First-principles data

Compound & Space group & Case & lab value & Functional & Result \\
\hline
cubic PbHfO3 & Pm-3m & - & PbHfO3 (perovskite, Pbam): band gap = 3.4 eV (optical measurement) & HSE06@PBE & computed band gap 3.5 eV \\
indium gallium aluminum phosphide (In2Ga2Al3P7) & I-4m2 & -2% uniaxial strain along [001] & - & PBEsol & lattice constant a 3.968 Å; lattice constant c 38.26 Å; density 3.677 g/cm³; mean distance to the nearest neighbour 2.389 Å; shortest distance from P to its first shell of neighbours 2.365 Å; longest distance from P to its first shell of neighbours 2.510 Å \\
beta-Si3N4 & - & +3% biaxial strain in the (11-20) plane & Si3N4 (amorphous): electron mass = 0.5 m_e (film, approximate value) & PBE+D3 & electron effective mass 0.50 m_e \\
AgCuMn2Sb2 & P-4m2 & -0.75% biaxial strain in the (001) plane & - & PBE & magnetic moment 0.0 μB/atom \\
Mn-Co-Pd compound MnCoPd & P3m1 & - & - & PBEsol & volume 13 Å³/atom \\
zirconium tungsten hafnium silicide (Zr2WHfSi4) & Pm & - & - & LDA & formation energy -0.7 eV/atom \\
platinum bismuth antimonide (PtBiSb) & R3 & - & - & LDA & density of states within about 0.4 eV of the Fermi level 0.296 states/eV per atom \\
CsYMoWO8 & P3m1 & - & - & RPBE & computed band gap 4.1 eV \\
PdNi3SiGe3 & Pm & - & - & PET-OMat-S (machine-learned potential) & shear modulus (Hill average) 50.97 GPa; Young's modulus (Hill average) 135.7 GPa \\
calcium iron fluoride (CaFeF4) & I4/mcm & +1.2% biaxial strain in the (001) plane & - & PBEsol & strain normal to the (001) plane -0.741 % \\
copper gallium bromide (CuGaBr4) & - & 2D form & - & PBE & mean distance to the nearest neighbour 2.582 Å; height between the outermost atoms 3.045 Å; lattice constant a 3.809 Å; lattice constant b 6.623 Å; mean distance from the Cu site to its 6 nearest neighbours 2.682 Å \\
lithium calcium iodide (Li2CaI4) & P-42m & - & - & PBE & density 3.199 g/cm³; mean distance to the nearest neighbour 2.836 Å; lattice constant a 6.528 Å; lattice constant c 6.841 Å; mean distance from the Ca site to its 4 nearest neighbours 3.017 Å \\